Q: What does DFT-r2SCAN give for Sn2Au2Sb (Cmc21, orthorhombic)?
A: The volume is 26.9 Å³ per atom.

Q: What does DFT-PBEsol give for Cr on the In site (CrIn) in InPd3 (Pm-3m, cubic) (1 in 8)?
A: The density of states within about 0.4 eV of the Fermi level is 0.791 states/eV per atom, the spin polarisation near the Fermi level is 12.81 % and the largest spin moment on one atom is 2.634 μB.

Task: estimate the TM result for the InAu2Mg3 (1 1 0) surface (Pmc21, orthorhombic) (4.0 Å film) (remark: doubtful: it includes the strain energy of another functional's geometry).
Answer: surface energy 1.05 J/m²

Q: What does r2SCAN+SOC give for the GaPd8Te2 (0 0 1) surface (P-1, triclinic) (12.7 Å film) (remark: doubtful: it includes the strain energy of another functional's geometry)?
A: The surface energy is 0.80 J/m².

Q: What does DFT-HSE06 give for Lu on the Cd site (LuCd) in rock-salt CdS (Fm-3m, cubic) (12.5% Lu)?
A: The calculated widest gap near the Fermi level is 1.255 eV and the calculated gap between filled and empty levels is 0.000 eV.
Measurements on undoped CdS (P63mc) find a band gap of 2.58 eV (at 1.3 K).

Task: estimate the DFT-PBEsol result for RhCoTe2Br2 (Pm, monoclinic).
Answer: calculated band gap 0.72 eV

Q: What does vdW-DF-C09 give for Ni on the Cu site (NiCu) in Cu2BaSi (R-3m, rhombohedral) (1 in 16)?
A: The density of states within about 0.4 eV of the Fermi level is 0.459 states/eV per atom.

Q: What does r2SCAN+rVV10 give for Cu3Ni (P4/mmm, tetragonal)?
A: The density of states within about 0.2 eV of the Fermi level is 0.528 states/eV per atom and the mean Fermi velocity is 5.377 10⁵ m/s.

Q: What does r2SCAN+D3(BJ)-ATM+SOC give for the (110) surface of Ag9Cu (P4/m) (9.0 Å film) (remark: doubtful: it includes the strain energy of another functional's geometry)?
A: The surface energy is 1.37 J/m².

Task: estimate the HISS result for an atomically thin sheet of Ga2Mg2S5 (P-3m1, trigonal) (1 layer).
Answer: electron effective mass 0.21 electron masses

Task: estimate the DD-RSH-CAM result for CdMgSSe (Pmc21, orthorhombic).
Answer: calculated band gap 3.38 eV

Q: What does DFT-HSE06 give for the (001) surface of V3B3C (Cmcm) (5.9 Å film)?
A: The work function is 4.58 eV.

Q: What does DFT-PBEsol give for a neutral vacancy on the In sublattice (VIn) in InSc2N3 (P2/m, monoclinic) (24-atom cell, from the pure elements) (remark: doubtful)?
A: The formation energy is 4.93 eV.

Q: What does DFT-r2SCAN give for Sc8C2N3 (C2/m)?
A: The volume is 15.1 Å³ per atom.

Q: What does HSE12s give for the Cu3Ni4 (1 0 0) surface (I4/mmm, tetragonal) (3.7 Å film) (remark: doubtful)?
A: The work function is 4.10 eV.

Q: What does DFT-HSE06 give for the Bi2CuTi4 (1 0 1) surface (I4/mcm, tetragonal) (4.4 Å film)?
A: The density of states within about 0.2 eV of the Fermi level is 0.708 states/eV per atom.

Task: estimate the DFT-HSE06 result for ordered In0.2Ga0.8As (Cm, monoclinic).
Answer: volume 24.0 Å³ per atom

Q: What does MACE-MPA-0 (machine-learned potential) give for Au substituting for Co in V3Co (Pm-3n) (1 in 8)?
A: The substitution energy is 0.94 eV.

Q: What does DFT-r2SCAN give for PdFe2B2 (P4/mbm, tetragonal)?
A: The magnetic moment is 1.01 μB per atom.

Q: What does DFT-PBEsol give for Bi on the Se site (BiSe) (site 2 of 3) in SrPSe3 (P21/c, monoclinic) (1 in 24)?
A: The net spin moment of the cell is 1 μB and the largest spin moment on one atom is 0.209 μB.

Q: What does DFT-r2SCAN give for the (100) surface of ZrInTe (I4/mmm) (4.0 Å film)?
A: The mean distance to the nearest neighbour is 2.901 Å, the distance between the film's outermost nuclei is 3.523 Å and the shortest distance between two atoms is 2.884 Å.

Task: estimate the DFT-HSE06 result for a neutral vacancy on the Y sublattice (VY) in Zn3PdY3Ge2 (P31m, trigonal) (54-atom cell, from the pure elements) (remark: doubtful: it includes the strain energy of another functional's geometry).
Answer: formation energy 3.87 eV

Task: estimate the DFT-HSE06 result for Ca on the Y site (Ca_Y) in VYO4 (Cmcm, orthorhombic) (25% Ca).
Answer: calculated widest gap near the Fermi level 4.896 eV and calculated gap between filled and empty levels 0.000 eV
When undoped VYO4 (I41/amd) is measured, the optical gap is 4.0 eV (approximate absorption edge).

Task: estimate the DFT-PBEsol result for WNbTa2C3 (R3m, rhombohedral).
Answer: density of states within about 0.4 eV of the Fermi level 0.374 states/eV per atom